Crystal, Symmetry, Case, Functional, Remark, Result, lab value
Hf3Ti3Au2, Pmma, 2 + 2 superlattice, r2SCAN, -, density of states within about 0.4 eV of the Fermi level 0.896 states/eV per atom, -
tetragonal ordered Hf0.5Zr0.5In3, #107, "m/n superlattice, m = 1, n = 1", PET-OMat-S (machine-learned potential), -, energy of formation -0.15 eV per atom, -
tetragonal Nb2CrIr, #123, -, r2SCAN, -, density 11.61 g/cm³; mean distance to the nearest neighbour 2.683 Å; lattice constant a 3.120 Å; lattice constant c 6.317 Å; mean distance from Ir to its 14 nearest neighbours 2.930 Å, -
orthorhombic Nb2Pd3Pt3, #47, "m/n superlattice, m = 1, n = 1", PBEsol, -, density of states within about 0.4 eV of the Fermi level 0.515 states/eV per atom, -
monoclinic Ni3Cu, #12, -, LDA, doubtful: it includes the strain energy of another functional's geometry, energy of formation 0.04 eV per atom, -
InAg3Sb, Pmmn, -, PET-OMAD-S (machine-learned potential), -, elastic Debye temperature 192.0 K, -
rhombohedral TaSeS, #160, "m/n superlattice, m = 2, n = 2", r²SCAN+D3(BJ), -, volume 20.9 Å³ per atom, -
ZrSeHI, -, sheet, LDA, doubtful, ionization potential 4.53 eV, -
cubic NbNi2, #227, -, LDA, doubtful: it includes the strain energy of another functional's geometry, energy of formation -0.20 eV per atom, -
cubic ordered Zr0.5Ti0.5Mn2, #216, -, BLYP, -, net moment 0.41 μB per atom, -
cubic Zn2Si, #225, -, WC, doubtful: it includes the strain energy of another functional's geometry, energy of formation 0.12 eV per atom, -
cubic WFeCo4, #216, -, HSE06, -, net moment 1.67 μB per atom, -
monoclinic SrMgNiPdSi2, #13, "m/n superlattice, m = 2, n = 2", SevenNet-0 (machine-learned potential), -, bulk modulus 78 GPa, -
orthorhombic Cu3FeSe2S2, #35, "m/n superlattice, m = 1, n = 1", AM05, -, calculated band gap 0.00 eV, -
L12 Pt3Ga, Pm-3m, -, PBEsol, -, volume 14.7 Å³ per atom, Pt3Ga (P4/mbm): volume = 14.76 Å³/atom (diffraction)
tetragonal Zr4MnFeZn2, #123, "m/n superlattice, m = 1, n = 1", MS1, -, calculated band gap 0.00 eV, -